* La2PbS4 in I-42d, Au-on-Pb substitution (Au_Pb), 1 of 4 replaced: GGA-PBEsol lattice parameter a 8.643 Å, lattice constant c 8.734 Å, ⟨d⟩ from the doped site to its 8 NNs 2.981 Å, volume change per atom 0.038 %
* ordered GaSe0.5S0.5 in R3m: r2SCAN+D3(BJ) lattice parameter a 3.668 Å, lattice constant c 47.29 Å
* ordered CuIn0.5Ga0.5Se2 in I-4, Cd-on-Cu substitution (Cd_Cu) (site 1 of 2), 1 of 8 replaced: GGA-PBE lattice parameter a 5.829 Å, lattice constant c 11.71 Å, ⟨d⟩ from the doped site to its 4 NNs 2.664 Å, volume change per atom 3.079 %
* TiPdCdZn in Pmm2, Al-on-Zn substitution (Al_Zn), Al doping level: 25%: GGA-PBEsol lattice parameter a 3.014 Å, lattice parameter b 4.560 Å, lattice constant c 4.688 Å, ⟨d⟩ from the doped site to its 12 NNs 2.834 Å, volume change per atom 0.760 %
* ordered Hf0.5Ti0.5SiO4 in I-4m2, N-on-O substitution (N_O) (site 2 of 2), 1 of 24 replaced: GGA-PBE lattice parameter a 6.518 Å, lattice constant c 5.988 Å, average distance from the dopant site to its nearest neighbor 1.734 Å, volume change per atom 0.564 %
* ordered Cd0.5Hg0.5Te in P3m1: DFT-LDA lattice parameter a 4.548 Å, lattice constant c 7.463 Å
* CdSiN2 in R3m: GGA-PBE lattice parameter a 3.169 Å, lattice constant c 17.31 Å, density ρ 5.575 g/cm^3, nearest-neighbor distance averaged over all atoms 1.846 Å, minimum distance between any two atoms 1.636 Å
* D0c Pt3Al, Cd-on-Al substitution (Cd_Al), 1 of 8 replaced: GGA-PBE lattice parameter a 5.545 Å, lattice constant c 7.938 Å, ⟨d⟩ from the doped site to its 12 NNs 2.853 Å, volume change per atom 1.204 %
* RbCl in R-3m, Ba-on-Rb substitution (Ba_Rb), doped with 6.25% barium and biaxially strained by +1% in the (111) plane: GGA-PBE lattice parameter a 5.713 Å, ⟨d⟩ from the doped site to its 8 NNs 3.284 Å, volume change per atom 2.170 %
* In2Sn, (001) film, about 7 Å thick ({110} on the underlying tetragonal axes): GGA-PBEsol lattice parameter a 4.354 Å, lattice parameter b 4.922 Å, nearest-neighbor distance averaged over all atoms 3.243 Å, thickness d from the bottommost to the topmost atom 4.807 Å
* CsBe2BO3F2 in R32, Si substituting for B, 1 in 4: GGA-PBE lattice parameter a 4.536 Å, lattice constant c 21.83 Å, ⟨d⟩ from the doped site to its 3 NNs 1.639 Å, volume change per atom 2.160 %
* ordered W0.5Mo0.5Ge2 in Cmme: GGA-PBEsol lattice parameter a 4.670 Å, lattice parameter b 8.189 Å, lattice constant c 9.340 Å, density ρ 10.61 g/cm^3, nearest-neighbor distance averaged over all atoms 2.670 Å, minimum distance between any two atoms 2.660 Å
* Cd3Hg3S5Se in P3m1, Bi-on-S substitution (Bi_S) (site 1 of 5), Bi doping level: 20%: r2SCAN meta-GGA lattice parameter a 4.218 Å, lattice constant c 21.76 Å, ⟨d⟩ from the doped site to its 4 NNs 2.914 Å, volume change per atom 5.864 %
* CaMgF4 in P4/mmm, Sc-on-Ca substitution (Sc_Ca), 1 of 4 replaced: r2SCAN meta-GGA lattice parameter a 3.625 Å, lattice constant c 5.245 Å, ⟨d⟩ from the doped site to its 8 NNs 2.255 Å, volume change per atom -1.584 %
* ordered ZnSe0.5Te0.5 in P3m1, P-on-Te substitution (P_Te), 1 of 9 replaced: GGA-PBEsol lattice parameter a 4.086 Å, lattice constant c 6.787 Å, ⟨d⟩ from the doped site to its 4 NNs 2.297 Å, volume change per atom -2.329 %
* NiCu in C2/m: GGA-PBEsol lattice parameter a 8.197 Å, lattice parameter b 2.476 Å, lattice constant c 4.308 Å, density ρ 9.427 g/cm^3, nearest-neighbor distance averaged over all atoms 2.439 Å, interaxial angle β in the conventional cell 99.97 degrees
* ordered Ga0.6Al0.4N in Cm, Sn-on-Al substitution (Sn_Al) (site 1 of 2), 1 of 6 replaced: GGA-PBEsol lattice parameter a 10.55 Å, lattice parameter b 3.184 Å, lattice constant c 7.793 Å, ⟨d⟩ from the doped site to its 4 NNs 2.095 Å, volume change per atom 3.606 %
* Ni2SiO4 in Fd-3m, Ga substituting for Si, 12.5% Ga: GGA-PBEsol lattice parameter a 8.042 Å, ⟨d⟩ from the doped site to its 4 NNs 1.871 Å, volume change per atom 0.767 %
* GaS in R-3m, In-on-Ga substitution (In_Ga), 1 of 14 replaced: PBE+D3(BJ) lattice parameter a 3.635 Å, lattice constant c 23.20 Å, ⟨d⟩ from the doped site to its 4 NNs 2.532 Å, volume change per atom 1.376 %
* Ni3Sn2Bi2 in C2/m: r2SCAN meta-GGA lattice parameter a 12.50 Å, lattice parameter b 4.100 Å, lattice constant c 5.476 Å, density ρ 10.21 g/cm^3, nearest-neighbor distance averaged over all atoms 2.644 Å, interaxial angle β in the conventional cell 105.4 degrees
* PtAuIn4 in R-3m: GGA-PBEsol lattice parameter a 4.547 Å, lattice constant c 22.33 Å
* GaAl2P3 in P1, Sn-on-Al substitution (Sn_Al) (site 2 of 4), 1 of 8 replaced: GGA-PBE lattice parameter a 3.958 Å, lattice parameter b 6.393 Å, lattice constant c 10.33 Å, ⟨d⟩ from the doped site to its 4 NNs 2.570 Å, volume change per atom 2.451 %
* ordered Hf0.25Zr0.5Ti0.25O2 in Cmm2: r2SCAN meta-GGA lattice parameter a 6.764 Å, lattice parameter b 6.774 Å, lattice constant c 6.356 Å
* ordered CdS0.25Se0.75 in Cm, Bi-on-Se substitution (Bi_Se) (site 1 of 3), 1 of 12 replaced: GGA-PBEsol lattice parameter a 15.94 Å, lattice parameter b 4.257 Å, lattice constant c 7.372 Å, ⟨d⟩ from the doped site to its 4 NNs 2.812 Å, volume change per atom 1.637 %
* InGaSeTe in P1, Sb substituting for Te (site 1 of 2), 1 in 8: PBE+D3(BJ) lattice parameter a 4.060 Å, lattice parameter b 7.096 Å, lattice constant c 8.740 Å, ⟨d⟩ from the doped site to its 3 NNs 2.733 Å, volume change per atom -0.998 %
* PtS2, nanosheet: GGA-PBEsol lattice parameter a 3.532 Å, nearest-neighbor distance averaged over all atoms 2.375 Å, thickness d from the bottommost to the topmost atom 2.434 Å, mean nearest-neighbour (NN) distance of sulfur for a coordination number of 3 2.375 Å
* Ge2SbGaTe5 in P3m1, As-on-Te substitution (As_Te) (next to 3 Ga), As doping level: 5%: rev-vdW-DF2 lattice parameter a 4.180 Å, lattice constant c 16.75 Å, ⟨d⟩ from the doped site to its 3 NNs 2.520 Å, volume change per atom -0.777 %
* TiSnSSe3 in Pm: PBE+D3(BJ) lattice parameter a 5.867 Å, lattice parameter b 3.582 Å, lattice constant c 6.537 Å, density ρ 5.265 g/cm^3, nearest-neighbor distance averaged over all atoms 2.543 Å, interaxial angle β in the conventional cell 90.03 degrees
* MgCuAl2 in Cmcm: GGA-PBEsol lattice parameter a 3.961 Å, lattice parameter b 9.243 Å, lattice constant c 7.076 Å [experiment: a = 4.012, b = 9.265, c = 7.124 Å (diffraction, on the paper's own axes)]
* fluorite-type TiH2, Fe-on-Ti substitution (Fe_Ti), 1 of 8 replaced: r2SCAN meta-GGA lattice parameter a 4.385 Å, ⟨d⟩ from the doped site to its 8 NNs 1.865 Å, volume change per atom -1.682 %
* Ag3Cd in P6_3/mmc: GGA-PBEsol lattice parameter a 5.801 Å, lattice constant c 4.753 Å, density ρ 10.45 g/cm^3, nearest-neighbor distance averaged over all atoms 2.883 Å, minimum distance between any two atoms 2.876 Å
* VTaC2 in R-3m: GGA-PBE lattice parameter a 3.078 Å, lattice constant c 14.88 Å